Simulation summary

crystal & space group & case & measured & theory & remark & result \\
\hline
Ba2CaHf3O9 (barium calcium hafnium oxide) & Amm2, #38 & - & - & rVV10 & - & calculated E_gap 3.79 eV \\
CdZnSeTe & P3m1, #156 & -3% uniaxial strain along [1-100] & - & Stillinger-Weber (force field) & - & strain energy E_s 5.451 meV per atom; uniaxial normal stress (compression negative) -2.093 GPa \\
K2TaNbO6 (potassium tantalum niobium oxide) & R3m, #160 & -0.75% biaxial strain in the (0001) plane & - & DFT (LDA) & - & strain energy E_s 1.622 meV per atom; mean in-plane normal stress in the tension-positive convention -2.633 GPa \\
monoclinic WO3 & P21/c & +3.6% shear strain between [010] and [100] & unstrained WO3 (P21/c): electron mass = 0.9 m_e (298 K, approximate value) & DFT-r2SCAN & doubtful: the cells may differ in a second way, such as a distortion that only some of them made, so their differences needn't come from the stated change & m_e* 0.42 m0 \\
Pt5Ni3Ge2Si6 & Pm, #6 & -1.2% uniaxial strain along [100] & - & PET-OMat-S (machine-learned potential) & - & mean atomic volume 14.5 Å³/atom \\
ScBi2GaO6 & R3 & -0.5% uniaxial strain along [0001] & - & DFT-PBE & - & mean atomic volume 13.4 Å³/atom \\
intermetallic Fe4Co3Pd & Im-3m, #229 & - & - & r2SCAN+rVV10 & - & DOS near E_F (about ±0.2 eV) 0.688 states/eV per atom; spin polarization near the Fermi level -60.71 %; maximum atom-resolved spin moment 3.160 Bohr magnetons \\
bcc In & - & - & In (I4/mmm): volume = 26.02 Å³/atom (diffraction) & DFT-PBEsol & - & mean atomic volume 25.5 Å³/atom \\
MgZnO2 (magnesium zinc oxide) & Cm, #8 & -0.5% biaxial strain in the (010) plane & - & DFT-PBEsol & - & lattice constant a 11.71 Å; lattice parameter b 3.286 Å; lattice constant c 7.583 Å; D_calc 4.280 g/cm^3; mean nearest-neighbour (NN) spacing 1.966 Å; smallest first-neighbour distance of zinc 1.965 Å \\
Zr4WC5 & R-3m & +2.4% uniaxial strain along [0001] & - & CHGNet 0.3.0 (machine-learned potential) & - & mean atomic volume 12.6 Å³/atom \\
InAl2BP4 & P3m1, #156 & +1.5% uniaxial strain along [0001] & - & PET-OMAD-S (machine-learned potential) & - & mean atomic volume 19.4 Å³/atom \\
Ga7AlP8 (gallium aluminum phosphide) & P-4m2, #115 & - & - & MACE-MPA-0 (machine-learned potential) & - & mean atomic volume 20.9 Å³/atom \\